Calculated properties

crystal, symmetry, case, functional, remark, result, experimental value
Sb2STe2, P2/m, -, B3PW91, -, calculated smallest direct gap 1.035 eV; median energy of the optical transitions 2.628 eV, -
MgCu2SnS4, I-42m, -, MS1, -, calculated smallest direct gap 0.581 eV, band gap 1.6 eV
ZnSnAsP, I212121, +2.4% uniaxial strain along [100], HSE06, -, "calculated smallest direct gap 1.079 eV; hole mass (harmonic mean over directions) 0.163 m_e; energy relative to the unstrained cell 2.906 meV/atom; uniaxial stress, positive in tension 1.728 GPa", -
Bi2SbAsS6Se2, P1, -, TASK, -, calculated smallest direct gap 2.201 eV, -
C18H14N2S4, P21/c, -1% biaxial strain in the (100) plane, DD-r2SCANH, -, calculated smallest direct gap 4.032 eV, -
BaMg2Si2O7, C2/c, -1% uniaxial strain along [100], DD-r2SCANH, -, calculated smallest direct gap 8.737 eV, -
PtSe5SF2, P1, -, HSE03, -, calculated smallest direct gap 1.748 eV, -
epsilon-Bi2O3, Pccn, +1% uniaxial strain along [100], r2SCAN, -, calculated smallest direct gap 2.658 eV, "unstrained Bi2O3 (β, tetragonal, P-421c): band gap 2.58 eV"
cubic STO, Pm-3m, -1.2% biaxial strain in the (111) plane, HSE06, -, calculated smallest direct gap 3.684 eV, unstrained SrTiO3 (Pm-3m): smallest direct gap 3.74 eV (photoelectrolysis quantum efficiency)
HgCd3Zn4Te8, R3m, +3.6% shear strain between [0001] and [1-100], DD-r2SCANH, -, calculated smallest direct gap 1.221 eV, -
CH7F5N6O2S, P-1, -, LDA, -, calculated smallest direct gap 3.324 eV, -
CH4N2Se, Pmc21, +3.6% shear strain between [100] and [001], r2SCAN, -, calculated smallest direct gap 3.294 eV, -
AuRhGeS4, Imma, -2.25% biaxial strain in the (100) plane, GLLB-SC, -, calculated smallest direct gap 1.174 eV, -
arsenic monoselenide (AsSe), C2/c, at 3 GPa, rev-vdW-DF2, -, calculated smallest direct gap 0.576 eV, -
HfZr3SnO10, R3m, -, HSE06, -, calculated smallest direct gap 4.737 eV, -
Pb7SnS6Se2, C2/m, -, CAM-B3LYP, -, calculated smallest direct gap 3.005 eV, -
BeZn6Se7, R3m, -, GW (G0W0@r2SCAN), -, calculated smallest direct gap 2.777 eV, -
Ca3Hf2S7, I4/mmm, on the lattice of Ca3Hf2Se7, HSE06, -, calculated smallest direct gap 1.962 eV, -
Mg3Zn3S4Se2, P3m1, -, M11-L, -, calculated smallest direct gap 2.338 eV, -
InPS, C2/m, -, HSEsol, -, calculated smallest direct gap 1.706 eV, -
C18H12N6NiS4, P-1, at 1 GPa, r2SCAN+rVV10, -, calculated smallest direct gap 1.242 eV, -
BaCaAl4Se4Te4, C222, -0.75% uniaxial strain along [010], HSE06, -, calculated smallest direct gap 3.309 eV, -
PbZn2SSe2, P3m1, -, HSE06, doubtful: the gap is so narrow that the bands may be crossed or inverted, calculated smallest direct gap 1.390 eV, -
AlGaS2, Cm, -, HSE06+D3, -, calculated smallest direct gap 2.915 eV; hole mass (harmonic mean over directions) 0.651 m_e, -
Sr2OTe, P4/nmm, at 4 GPa, evGW0@r2SCAN, -, calculated smallest direct gap 3.237 eV; median energy of the optical transitions 7.360 eV, -
Sn5SSe3Te, R3m, on the lattice of Pb5SSe3Te, HSE06, -, calculated smallest direct gap 0.517 eV, -
Ca4Cu4TeSSe4, P-1, -, HSE06, -, calculated smallest direct gap 2.056 eV, -
ordered Zn0.75Cd0.25Se, Cm, -, HSE06, -, calculated smallest direct gap 2.016 eV, "Zn0.75Cd0.25Se (alloy, F-43m): band gap 2.46 eV (film, 15 K, photoluminescence)"
gold(III) chloride (AuCl3), P21/c, +1.5% shear strain between [001] and [010], evGW@r2SCAN, -, calculated smallest direct gap 4.034 eV; median energy of the optical transitions 9.128 eV, -
tin dioxide (SnO2), I4/m, -, r2SCAN, -, calculated smallest direct gap 2.769 eV, "SnO2 (tetragonal, P42/mnm): band gap 3.54 eV (300 K)"
C6H4BCl3N2Se, C2/m, at 3 GPa, LDA, -, calculated smallest direct gap 1.400 eV, -
Mg2RuH6, Fm-3m, +2% uniaxial strain along [111], B1WC, -, calculated smallest direct gap 4.385 eV, -